Computed values

formula & symmetry & case & lab value & method & remark & result \\
\hline
rhombohedral InP (indium(III) phosphide) & R-3m & - & InP (F-43m): formation enthalpy = -88.7 kJ/mol (298 K) & r²SCAN & - & formation enthalpy -0.2 eV/atom \\
monoclinic LaLuF6 & P2/m & - & - & SCAN & - & formation enthalpy -4.4 eV/atom \\
trigonal Ga2TeSe & P3m1 & biaxially strained by +1.6% in the (0001) plane & - & LDA & - & cell volume per atom 26 Å³ per atom \\
cubic Ta3Ge & Pm-3n & in the Ta3Sn lattice & - & PBEsol & - & bulk elastic modulus 142 GPa \\
trigonal Rh3Si2 & P-3m1 & biaxially strained by -1.5% in the (10-10) plane & - & PBEsol & - & DOS within ~0.2 eV of EF 0.235 states/eV per atom; strain energy Es 6.608 meV/atom; avg. in-plane stress (+ = tension) -5.040 GPa \\
trigonal CuBiO2 & P3m1 & - & - & PBE+U+D3(BJ) & - & calculated band gap 1.8 eV \\
hexagonal Ho2Mn12GaGe11 & P6mm & - & - & PBE & - & lattice parameter a 5.173 Å; length of lattice vector c 16.28 Å \\
Pb5S4Se & C2/m & +3% biaxial strain in the (001) plane & - & SevenNet-l3i5 (machine-learned potential) & - & strain energy Es 13.06 meV/atom; avg. in-plane stress (+ = tension) 2.457 GPa \\
trigonal GaSbO4 (gallium antimonate) & P3_121 & - & - & PBE & doubtful & hole effective mass mh* harmonically averaged over directions 6.295 mₑ \\
hexagonal TaC (tantalum monocarbide) & P6_3mc & - & - & PET-OMAD-S (machine-learned potential) & without LO-TO splitting & highest Γ-point phonon frequency 682 1/cm \\
rock-salt yttrium mononitride & Fm-3m & - & volume = 14.50 Å³/atom (diffraction) & r²SCAN & - & cell volume per atom 15 Å³ per atom \\
hexagonal SnC (tin carbide) & P6_3mc & - & - & PBE & - & mass per unit volume 6.601 g/cm3; average nearest-neighbor distance 2.201 Å; lattice parameter a 3.595 Å; length of lattice vector c 17.63 Å; average distance from the Sn site to its 4 nearest neighbors 2.202 Å \\
Rb2PdC2 & P-3m1 & - & optical gap = 2.77 eV (at the absorption edge's inflection point, at an unstated temperature, by diffuse reflectance, on a powder) & HSE06@PBE & - & calculated band gap 2.5 eV \\
tetragonal LaYAl2O6 & I-42m & - & - & PBEsol & - & frequency of the lowest Γ-point optical mode (negative values denote imaginary frequencies) -123.7 1/cm \\
monoclinic Sn4S2SeTe & Pm & biaxially strained by -1.5% in the (001) plane & - & rev-vdW-DF2 & - & calculated band gap 0.2 eV \\
monoclinic ScMo2Cr & P2/m & - & - & SevenNet-0 (machine-learned potential) & without LO-TO splitting & highest Γ-point phonon frequency 236 1/cm \\
InGaPAs & Pmm2 & +1.2% uniaxial strain along [010] & - & SevenNet-l3i5+D3(BJ) (machine-learned potential) & - & frequency of the lowest Γ-point optical mode (negative values denote imaginary frequencies) 77.81 1/cm \\
monoclinic SnGe3SSe3 & Pm & at 2 gigapascals & - & rev-vdW-DF2 & - & hole effective mass mh* harmonically averaged over directions 0.259 mₑ \\
tetragonal ZrSiS (zirconium silicon sulfide) & P4/nmm & biaxially strained by +2.4% in the (001) plane & - & PBE & - & strain energy Es 16.27 meV/atom; avg. in-plane stress (+ = tension) 6.155 GPa \\
orthorhombic Pd2SiGe & Pmc2_1 & - & - & PBEsol & - & cell volume per atom 15 Å³ per atom \\
orthorhombic BaCuO2 (barium cuprate) & Pmma & - & - & PBEsol & - & net magnetic moment μ 0.1 μB per atom \\
cubic RbCl (rubidium chloride) & Pm-3m & uniaxial strain ∥ [110]: +2.4% & - & RPBE & - & strain energy Es 0.610 meV/atom; σ (uniaxial, tension positive) 0.184 GPa \\
trigonal Zn4SSe2Te & P3m1 & - & - & r²SCAN & - & formation enthalpy -0.8 eV/atom \\
cubic CoMo & Pm-3m & - & - & PBEsol & - & formation enthalpy 0.3 eV/atom \\